First-principles data

Crystal	Symmetry	Case	Method	Volume [Å³/atom]	experiment
B2PAs	P-4m2	under 4 GPa pressure	r2SCAN+D3(BJ)	12.2	-
InGa2N2As	Imm2	+0.75% (001) biaxial strain	HSE06 hybrid DFT	16.0	-
Cs2LiInF6	P-3m1	-	PET-MAD-S 1.6 (machine-learned potential)	18.3	-
SrPbF6	Fm-3m	-	WC	22.3	SrPbF6 (P42/mmc): volume = 15.20 Å³/atom (diffraction)
Sn3PbCl4I4	P1	-	DFT-LDA	32.0	-
Cd2Be3S3Se2	Imm2	-	r2SCAN meta-GGA	19.4	-
TaMoAu2	Cmmm	-	MS-B86bl	16.5	-
IrPTe	P2_13	-	r2SCAN meta-GGA	18.6	-
InAlS2	C2/c	-	DFT-LDA	22.0	-
NbNiGe	I4/mmm	-	r2SCAN+rVV10	14.1	-
In2Au2Ag	P-3m1	-	r2SCAN meta-GGA	21.2	-
BaMnWO6	P312	-1% uniaxial strain along [11-20]	HSE06 hybrid DFT	14.3	-
CoNiGe2Si2	R-3m	-	DFT (PBEsol)	13.7	-
AlB2-type TiB2	P6/mmm	-1.2% biaxial strain in the (10-10) plane	r2SCAN-L	8.4	unstrained TiB2 (P6/mmm): volume = 8.59 Å³/atom (diffraction)
PdZn	P2_13	-	r2SCAN meta-GGA	14.4	PdZn (P4/mmm): volume = 14.06 Å³/atom (diffraction)
AuPd2In	I4/mmm	-	PET-OMAD-S (machine-learned potential)	16.2	-